Calculated properties

1. Ti2Sn in I4/mmm, tetragonal, +1.2% shear strain between [001] and [100]: r2SCAN DOS within ~0.2 eV of EF 1.081 states/eV per atom, ⟨vF⟩ 1.886 10⁵ m/s, strain energy per atom 0.783 meV atom⁻¹, shear stress σs 1.148 GPa
2. sulphur dioxide in P212121, orthorhombic, at 4 GPa: SCAN+rVV10 cell volume per atom 13 Å3/atom [expt.: SO2 (Aea2) at ambient pressure: volume 18.45 Å³/atom (143 K, diffraction)]
3. KLiTe in P63/mmc: rev-vdW-DF2 (remark: without LO-TO splitting) maximum zone-center phonon frequency (no LO-TO splitting) 341 cm⁻¹
4. B8P3As4Sb in Pm, monoclinic: r2SCAN cell volume per atom 13 Å3/atom
5. Sc3Ru2Au in P4/mmm, tetragonal: HSE06 cell volume per atom 17 Å3/atom
6. hexagonal dicobalt germanide in P63/mmc, hexagonal: WC DOS within ~0.2 eV of EF 1.010 states/eV per atom
7. Rh2Ni4In2BC in I4/mmm, tetragonal: optB86b-vdW (remark: doubtful: it includes the strain energy of another functional's geometry) E_form -0.2 eV atom⁻¹
8. MnFe2Pd3 in P4/mmm, on the lattice of MnFe2Co3: PBEsol (remark: without LO-TO splitting) maximum zone-center phonon frequency (no LO-TO splitting) 323 cm⁻¹
9. ZnAg in P-3m1: PET-OMat-S (machine-learned potential) E_form 0.0 eV atom⁻¹ [expt.: ZnAg (Pm-3m): formation enthalpy -13 kJ/mol]
10. ordered ZrHfSi0.25Ge0.75 in I4mm, tetragonal: r²SCAN+SOC E_form -0.7 eV atom⁻¹
11. Zn3CdO2S2 in C2: PBEsol E_form -1.0 eV atom⁻¹
12. Pd2In3 in P-3m1, trigonal, +1% uniaxial strain along [11-20]: HISS cell volume per atom 20 Å3/atom
13. MnBi2 in Pnnm, orthorhombic, on the lattice of MnSb2: optB86b-vdW DOS within ~0.2 eV of EF 0.500 states/eV per atom, degree of spin polarisation around EF -51.63 %, maximum atom-resolved spin moment 1.053 μB
14. TiTaNiAu in P4mm, tetragonal: r²SCAN-L calculated band gap Eg 0.0 eV
15. Na2LuScSeS3 in Pm, monoclinic: r2SCAN (remark: doubtful) CBM effective mass 0.67 m_e
16. CuAu2AsSe4 in I-42m, tetragonal: HSE06 DOS within ~0.4 eV of EF 0.116 states/eV per atom, frequency of the highest optical mode at Γ in the computed cell 253.1 cm⁻¹
17. TiMo4 in R-3m, rhombohedral: rVV10 DOS within ~0.2 eV of EF 0.538 states/eV per atom
18. Hf2MoN3 in Immm, orthorhombic: SG4 DOS within ~0.2 eV of EF 0.349 states/eV per atom
19. Sc3AsS2Se4 in Cm, monoclinic: LDA calculated smallest valence-to-conduction band gap at the same k-point 0.913 eV
20. Ru5Cu in P-62m, hexagonal: HSE06 calculated band gap Eg 0.0 eV
21. ordered CuBr0.5I0.5 in P42cm, tetragonal: r²SCAN+D3(BJ) density 5.189 g cm⁻³, average nearest-neighbor distance ⟨dNN⟩ 2.319 Å, lattice parameter a 4.042 Å, c-axis lattice parameter 13.08 Å, average distance from the Cu site to its 2 nearest neighbors 2.357 Å
22. Ag2GaInO4 in P-3m1: HSE06 calculated smallest valence-to-conduction band gap at the same k-point 2.744 eV
23. ordered CaCd0.5Zn0.5SeS in C2, monoclinic: PBEsol E_form -1.2 eV atom⁻¹
24. MnPt8 in I4/mmm, tetragonal: HSEsol calculated band gap Eg 0.0 eV